M'-TaYO4, (100) in-plane biaxial strain of -3% by LDA → theoretical band gap 3.86 eV [measured: TaYO4 (P2/c): optical gap 5.1 eV (at an unstated temperature, from absorption and luminescence, on a powder)]
NaSr2SiBr in P4mm by PBEsol → density of states within about 0.2 eV of the Fermi level 0.184 states/eV per atom
Ga3AlPb4Si4H4 in #156 by PBEsol → density 6.858 g/cm³, mean distance to the nearest neighbour 2.090 Å, lattice constant a 8.271 Å, lattice constant c 4.828 Å, mean distance from the Pb site to its 3 nearest neighbours 2.444 Å
altaite (PbTe) by MS2 → bulk modulus 45 GPa [measured: bulk modulus 41.1 GPa (NaCl type, single crystal, 298 K, ultrasonic)]
Sb2S3 in C2/m, +1.5% biaxial strain in the (001) plane by PBE+D3(BJ) → lowest optical phonon at the zone centre (negative if imaginary) 36.25 cm⁻¹
SrPbTi2O6 in I-42m by PBEsol (remark: doubtful) → hole mass (harmonic mean over directions) 1.036 m_e
TlHgTe in #62 by PET-MAD-S 1.6 (machine-learned potential) (remark: doubtful: it relaxed to a cell whose proportions differ from the given one's by over 8%) → volume 31.2 Å³ per atom
GaAuSSe in #160, lattice fixed to that of InGaSSe by optB88-vdW → density of states within about 0.2 eV of the Fermi level 0.683 states/eV per atom, mean Fermi velocity 3.972 10⁵ m/s
WInAs3 in #167 by LDA → theoretical band gap 0.00 eV
Mo2S2SeTe in #156, +2% strain along the [0001] axis, no transverse cell relaxation by PBE+D2 → theoretical smallest direct gap 0.287 eV
thenardite (Na2SO4), (001) in-plane biaxial strain of +3% by PBEsol → energy relative to the unstrained cell 5.269 meV/atom, mean in-plane stress, positive in tension 2.082 GPa
WSi in #65, lattice fixed to that of TiSi by r2SCAN → theoretical band gap 0.00 eV
NaCuMnF6 in P42nm by PBE+U → formation energy -2.52 eV per atom
fcc Ir in Fm-3m by PBE → density of states within about 0.2 eV of the Fermi level 0.941 states/eV per atom, mean Fermi velocity 7.729 10⁵ m/s, shear modulus (Hill average) 231.9 GPa, Young's modulus (Hill average) 572.5 GPa, elastic constant C11 607.6 GPa, elastic constant C12 234.6 GPa [measured: shear modulus 214 GPa, Young's modulus 538 GPa (fcc, 298 K), C11 600 GPa (fcc, single crystal, 298 K), C12 242 GPa (single crystal, 300 K)]
Ni4SiGe3 in #6 by revTPSS → density of states within about 0.2 eV of the Fermi level 0.271 states/eV per atom
HfVSe4 in P2/m, +1.5% biaxial strain in the (100) plane by PBE+D3(BJ) → longest distance from Hf to its first shell of neighbours 2.648 Å, strain normal to the (100) plane -0.872 %
ZrHfN2 in #187, -0.5% uniaxial deformation along [1-100] by optB86b-vdW → volume 11.7 Å³ per atom
tetragonal perovskite TiPbO3, (001) in-plane biaxial strain of +1% by SCAN (remark: doubtful: it relaxed to a cell whose proportions differ from the given one's by over 8%) → mean in-plane stress, positive in tension 0.405 GPa
Mg2SSe in #156 by PET-MAD-S 1.6 (machine-learned potential) → volume 24.5 Å³ per atom
half-Heusler LuNiSb in F-43m by PBEsol → volume 19.6 Å³ per atom [measured: volume 20.04 Å³/atom (diffraction)]
beta-Si3N4 in P63/m, started as P63/m by PBEsol → mean electronic relative permittivity 4.329 [measured: electronic permittivity 4]
CdGeNBi in #156 by PBEsol → elastic constant C44 -1.22 GPa
SnSSe in #186 by PBE+D3(BJ) → density 5.557 g/cm³, mean distance to the nearest neighbour 2.710 Å, lattice constant a 3.719 Å, lattice constant c 11.46 Å, mean distance from the Sn site to its 6 nearest neighbours 2.723 Å
AuLiO2 in #15 by PBEsol → lattice constant a 10.77 Å, lattice constant b 3.938 Å, lattice constant c 5.310 Å, density 7.619 g/cm³, mean distance to the nearest neighbour 1.985 Å, β of the conventional cell 114.0 °